GaAs (space group #136), (100) slab, film 13.8 angstroms in thickness | r2SCAN+D3(BJ) | theoretical smallest direct gap 1.338 eV; vs experimental value: bulk GaAs (F-43m): band gap = 1.43 eV (bulk)
WFeBa2O6 (space group #225) | WC | density of states within about 0.4 eV of the Fermi level 0.265 states/eV per atom | spin polarisation near the Fermi level -99.79 % | largest spin moment on one atom 3.701 μB; vs experimental value: WFeBa2O6 (I4/m): ordered moment = 3.49 μB (for Fe, 10 K, neutron powder diffraction)
InSc4Y3N8 (space group #8), neutral antisite scandium on the yttrium sublattice (Sc_Y) (site 1 of 3), pure-element reservoirs, 32-atom supercell | PET-OMat-S (machine-learned potential) | formation energy -0.37 eV
U3O8 (space group #65), (100) slab, film 10.4 angstroms in thickness | HSE06 hybrid DFT | ionization energy 6.62 eV
NbGeAs (space group P4/nmm), (100) surface, 7.1 Å film | HSE06 hybrid DFT | work function 4.43 eV
La3Co (space group Pnma), (100) surface, 3.5 Å film | SOGGA (remark: doubtful: it includes the strain energy of another functional's geometry) | surface energy 1.14 J/m2
Sn2CN2O (space group #56), substitutional chlorine on the oxygen site (Cl_O), 1/8 substitution | HSE06 hybrid DFT | theoretical widest gap near the Fermi level 1.036 eV | theoretical gap between filled and empty levels 1.036 eV | net spin moment of the cell 1 μB | largest spin moment on one atom 0.073 μB
NiTaGe (space group #62) | SevenNet-0 (machine-learned potential) | volume 14.4 Å³/atom
CuNi2Ru (space group #187) | HSE06 hybrid DFT (remark: doubtful: it includes the strain energy of another functional's geometry) | formation energy 0.23 eV/atom
orthorhombic AgCNS, substitutional vanadium on the silver site, 1/8 substitution | HSE06 hybrid DFT (remark: doubtful: it includes the strain energy of another functional's geometry) | substitution energy -0.29 eV
NbCuO3 (space group #2) | DFT (PBEsol) | bulk modulus 54 GPa
YScN2 (space group Pmm2), neutral Sc-on-Y antisite (site 3 of 4), 32-atom cell, from the pure elements | r2SCAN+D3(BJ)-ATM | formation energy -0.36 eV
InZr3C (space group #12), neutral zirconium-site vacancy (V_Zr) (15-fold site), pure-element reservoirs, 30-atom supercell | DFT (PBEsol) | formation energy 4.52 eV
UOS (space group P4/nmm), (100) surface, 7.5 Å film | SevenNet-l3i5 (machine-learned potential) | surface energy 0.69 J/m2
ScMnAsO (space group P4/nmm), Hf substituting for Sc, 1 in 8 | DFT (PBEsol) | density of states within about 0.4 eV of the Fermi level 0.364 states/eV per atom | spin polarisation near the Fermi level -13.24 % | largest spin moment on one atom 1.668 μB
ZrFe2Si2 (space group #139) | DFT (PBEsol) | lattice constant a 3.807 Å | lattice constant c 9.262 Å | density 6.410 g/cm³ | mean distance to the nearest neighbour 2.359 Å | shortest distance between two atoms 2.213 Å